Calculated properties

## MnSeTe (space group #14), ε_[001] = -1.2%, uniaxial
PBEsol results
magnetic moment: 0.30 μB per atom

## CuCrC2O6 (space group R-3)
r²SCAN results
magnetic moment: 0.30 μB per atom

## MnLa2Ba2O6 (space group #139)
PBEsol results
magnetic moment: 0.36 μB per atom

## MnBaO3 (space group #186), (0001) biaxial strain, ε_∥ = +1.5%, ε_⊥ = 0
PBEsol results
magnetic moment: 0.60 μB per atom

## Pd3Co (space group #194), at the lattice parameters of CoNi3
LDA results
magnetic moment: 0.68 μB per atom
experiment: unstrained Pd3Co (phase not stated): saturation moment per atom 0.85 μB (extrapolated to 0 K and infinite field, magnetic induction)

## FeSnGe (space group #46), spin-polarized, FM
PBE results
magnetic moment: 0.42 μB per atom

## CrV2Ag3O6 (space group #12)
PBE+U results
magnetic moment: 0.00 μB per atom

## VHf (space group #221)
r²SCAN results
remark: not the ground state
magnetic moment: 1.45 μB per atom

## MoVSe4 (space group #187), at the lattice parameters of NbMoSe4
r²SCAN+rVV10 results
magnetic moment: 0.17 μB per atom

## VRb2CsF7 (space group #127)
r²SCAN results
magnetic moment: 0.09 μB per atom

## FeNi (space group #221)
SCAN results
magnetic moment: 1.89 μB per atom
experiment: Fe0.5Ni0.5 (alloy, Fm-3m): saturation moment per atom 1.65 μB (magnetisation)

## Co2Fe (space group #187), under biaxial strain of +2.4% in the (0001) plane
LDA results
magnetic moment: 1.54 μB per atom

## TiV2NbO8 (space group Pm), +1% biaxial strain in the (010) plane
PBEsol results
magnetic moment: 0.25 μB per atom

## YFeS3 (space group Pm-3m), on the lattice of LaFeS3
PBEsol results
magnetic moment: 0.53 μB per atom

## AlVBa3O6 (space group #15)
r²SCAN results
magnetic moment: 0.18 μB per atom

## VZrH3 (space group #63)
PBEsol results
magnetic moment: 0.10 μB per atom

## MnLi2O2F (space group #9), under biaxial strain of +2% in the (001) plane
PBE results
magnetic moment: 0.67 μB per atom

## Nb2FeLiO6 (space group #25), P = 8 GPa
LAK results
magnetic moment: 0.30 μB per atom

## Ni2PtCoFe4 (space group #99)
LDA results
magnetic moment: 1.79 μB per atom

## SnGaFe6 (space group #187), P = 5 GPa
PBEsol results
magnetic moment: 1.62 μB per atom

## Y2MoCrO7 (space group Imma)
PBE+U results
magnetic moment: 0.36 μB per atom

## CrCo4SbO8 (space group #12)
r²SCAN results
magnetic moment: 0.21 μB per atom

## MnB8C6 (space group #74)
PBE results
magnetic moment: 0.26 μB per atom

## Fe4Sc2O9 (space group #14)
r²SCAN results
magnetic moment: 0.00 μB per atom

## CrBr2 (space group #2), under biaxial strain of +0.5% in the (001) plane
PBE+D3(BJ) results
magnetic moment: 0.00 μB per atom

## AgCo (space group #164), at the lattice parameters of CoCu
PBE results
magnetic moment: 0.78 μB per atom

## MnPSe3 (space group R-3)
rSCAN results
magnetic moment: 0.00 μB per atom

## Co3Pd (space group Pmm2)
LDA results
magnetic moment: 1.30 μB per atom

## VSnS4 (space group P-3m1)
PBE+D3(BJ) results
magnetic moment: 0.17 μB per atom

## Co9Pt2Mn (space group #164)
r²SCAN results
magnetic moment: 1.75 μB per atom

## ZrFe2BaO6 (space group #123)
PW91 results
remark: doubtful
magnetic moment: 0.53 μB per atom

## FePd (space group #221)
r²SCAN results
remark: not the ground state
magnetic moment: 1.83 μB per atom
experiment: FePd (alloy, Fm-3m): saturation moment per atom 1.685 μB (magnetic induction)